DFT results

rev-vdW-DF2 run on rhombohedral PbSnS2 (space group R-3m) finished: V/N = 26 A^3/atom
MACE-MPA-0 (machine-learned potential) run on orthorhombic VAlB4 (space group Pmmm) finished: V/N = 8 A^3/atom
PBE run on monoclinic MgZn5O6 (space group Cm) finished: V/N = 12 A^3/atom
MACE-MPA-0 (machine-learned potential) run on tetragonal MnSe (space group I-4m2), biaxial ε_∥ = -1%, (110) plane finished: V/N = 27 A^3/atom; vs experimental value: unstrained MnSe (P63mc): volume 24.70 Å³/atom (diffraction)
PET-OMat-S (machine-learned potential) run on orthorhombic NbTi3Si4 (space group Pmmm), biaxial ε_∥ = +2.4%, (001) plane finished: V/N = 15 A^3/atom
rev-vdW-DF2 run on shandite-type Ni3Sn2S2, pressurized to 20 GPa finished: V/N = 14 A^3/atom; vs experimental value: Ni3Sn2S2 (R-3m) at ambient pressure: volume 16.25 Å³/atom (diffraction)
PET-OMat-S (machine-learned potential) run on monoclinic Hf3NiSi4 (space group Pm) finished: V/N = 16 A^3/atom
PET-OMat-S (machine-learned potential) run on rhombohedral TiMo (space group R-3m) finished: V/N = 16 A^3/atom
GFN1-xTB (tight binding) run on tetragonal ZrSe2 (space group I41/amd) finished: V/N = 26 A^3/atom
PBE run on tetragonal CdSiSb2 (space group P4/mmm) finished: V/N = 25 A^3/atom
PBEsol run on tetragonal FeCo2NiAl8 (space group P4/mmm), pressurized to 4 GPa finished: V/N = 14 A^3/atom
PBEsol run on Co3O4 (space group Fd-3m), at 8 GPa finished: V/N = 9 A^3/atom; vs experimental value: Co3O4 (Fd-3m) at ambient pressure: volume 9.37 Å³/atom (diffraction)